Calculated properties

formula	symmetry	system	experiment	functional	volume per atom [Å³/atom]
MgScIrPt	F-43m	-	-	PET-OMAD-S (machine-learned potential)	16
GeSi3	R3m, rhombohedral	biaxial ε_∥ = +0.8%, (0001) plane	-	GFN1-xTB (tight binding)	23
Ga2AgMg6	P-62m, hexagonal	-	-	PBEsol	19
cobalt monosilicide (CoSi)	P21/c, monoclinic	-	-	r²SCAN+SOC	11
SiP	R3m	-	SiP (Cmc21): volume 20.64 Å³/atom (293 K, diffraction)	rVV10	21
NaLaTe2	R-3m	-	-	LDA	33
Ba3LaO4	C2/m	-	-	HSE06	20
Nb4Ti	R-3m, rhombohedral	-	-	PET-OMAD-S (machine-learned potential)	17
Rb2LaYO4	P2/m	-	-	SevenNet-0 (machine-learned potential)	19
HgCd3S4	P-43m, cubic	-	-	PET-OMat-S (machine-learned potential)	26
AlB2N3	I-4m2, tetragonal	biaxial ε_∥ = +1%, (001) plane	-	SOGGA	7
NiSi2	Fm-3m	-	volume 13.17 Å³/atom (diffraction)	LDA	13
Ti2HfSiO8	Imm2, orthorhombic	-	-	r2SCAN	10
Al2GaN3	P4/nmm, tetragonal	biaxial ε_∥ = -2.4%, (110) plane	-	PET-OMat-S+D3(BJ) (machine-learned potential)	8
LiNa3Se2	P-4m2, tetragonal	-	-	PBEsol	24
Si4GeSn3	Cmm2	+1.5% biaxial strain in the (001) plane	-	r2SCAN	26
TaScSr2O6	P4/mmm, tetragonal	-	-	HSE06	13
SnSi3	P-6m2, hexagonal	-	-	mBEEF	23
Zn5Mg2Se2Te5	R3m, rhombohedral	-	-	r2SCAN	28
SbAs3S2Se4	Cm, monoclinic	-	-	r²SCAN+rVV10+SOC	24
Li2NaSb	Fm-3m, cubic	-	-	vdW-DF-cx	20
NiAg5	Cmmm	-0.75% biaxial strain in the (001) plane	-	EAM (force field)	16
ZnSnBi2	R3m	-	-	r²SCAN+SOC	35
Hf2Zr2P	P-3m1	-	-	HSE06	22
dihafnium sulfide (Hf2S)	P63/mmc, hexagonal	biaxial ε_∥ = -0.75%, (0001) plane	-	PBEsol	19
GaInS2Se	Cm, monoclinic	-	-	PBEsol	24
La3YLu2Sb3Bi3	Cm, monoclinic	-	-	r2SCAN	33
NiCo4Sc5	P4/mmm, tetragonal	-	-	PBEsol	15
potassium tetrachloropalladate (K2PdCl4)	P4/mmm, tetragonal	-	volume 28.77 Å³/atom (diffraction)	PBEsol	28
FeCeGe3	I4mm, tetragonal	uniaxially strained by -2% along [001]	-	r2SCAN	18
SnNiIn	F-43m, cubic	-	-	TM	19
In4NAs2P	P3m1	-	-	HSE06	24